{"formula": "PrAg₂In", "sg": "Fm3̄m", "xc": "SevenNet-l3i5 (machine-learned potential)", "remark": "not the ground state", "volume [Å³ per atom]": 23, "observed": "volume = 22.13 Å³/atom (diffraction)"}
{"formula": "pyrite-type IrO₂", "case": "at 10 GPa", "xc": "DFT (PBEsol)", "volume [Å³ per atom]": 9, "observed": "IrO2 (P42/mnm) at ambient pressure: volume = 10.68 Å³/atom (diffraction)"}
{"formula": "TiCo₅", "sg": "Cm", "case": "+1.5% biaxial strain in the (010) plane", "xc": "MACE-MPA-0 (machine-learned potential)", "volume [Å³ per atom]": 12}
{"formula": "beta-PbO", "sg": "Pbcm", "xc": "r2SCAN+rVV10", "volume [Å³ per atom]": 19, "observed": "volume = 19.30 Å³/atom (diffraction)"}
{"formula": "C₇H₅P", "sg": "Pc", "xc": "HSE06+D3", "volume [Å³ per atom]": 12}
{"formula": "HfAuAg₄", "sg": "F4̄3m", "xc": "SG4", "volume [Å³ per atom]": 18}
{"formula": "LiLa2OsO6", "sg": "P21/c", "xc": "DFT (PBEsol)", "volume [Å³ per atom]": 12}
{"formula": "HgBe3S3Se", "sg": "Pmm2", "xc": "PET-OMat-S (machine-learned potential)", "volume [Å³ per atom]": 18}